Calculated properties

Calculations on cubic EuPt<sub>3</sub>B (No. 227) with r²SCAN yield an energy of formation of -0.50 eV per atom.

With r2SCAN+U, we obtain for tetragonal SrCrO<sub>2</sub> (No. 123) a density of 5.22 g/cm³ and an energy above competing phases of 37 meV/atom.

With r2SCAN0, we obtain for monoclinic RbB<sub>2</sub>F<sub>7</sub> (No. 5) a volume of 19.1 Å³ per atom.

Calculations on tetragonal LaMnSb (No. 129) with r²SCAN yield a net moment of 1.07 μB per atom.

With r2SCAN+D4, we obtain for monoclinic AuXeF<sub>5</sub> (No. 8) a density of 5.94 g/cm³ and an energy above competing phases of 15 meV/atom.

Calculations on tetragonal YbSbO<sub>4</sub> (No. 141) with r²SCAN yield an energy of formation of -2.23 eV per atom.

With r2SCAN+rVV10, we obtain for AlV3O6 (R3) a net moment of 0.00 μB per atom.

With r²SCAN, we obtain for hexagonal BaAuCd (No. 194) a bulk modulus of 39 GPa.

With r²SCAN, we obtain for tetragonal ordered Rb<sub>0.5</sub>K<sub>0.5</sub>MnN (No. 99) a largest atomic moment of 2.84 μB, a magnetisation of 0.00 T, a size of the spin polarisation at Fermi level of 0.0 % and a lead of parallel spins over the best other order of -137 meV per magnetic atom.

With r2SCAN+U, we obtain for orthorhombic SrFe<sub>2</sub>O<sub>4</sub> (No. 53) a density of 4.40 g/cm³ and an energy above competing phases of 95 meV/atom.

Calculations on orthorhombic Sr<sub>2</sub>PbO<sub>4</sub> (No. 55) with r²SCAN yield an energy of formation of -2.27 eV per atom. When Sr2PbO4 (Pbam) is measured, the formation enthalpy is -1565 kJ/mol (powder, 298.15 K, isoperibol solution calorimetry in 6M HCl).

With r2SCANh, we obtain for Li2BeCl4 (P-42m) a net moment of 0.00 μB per atom.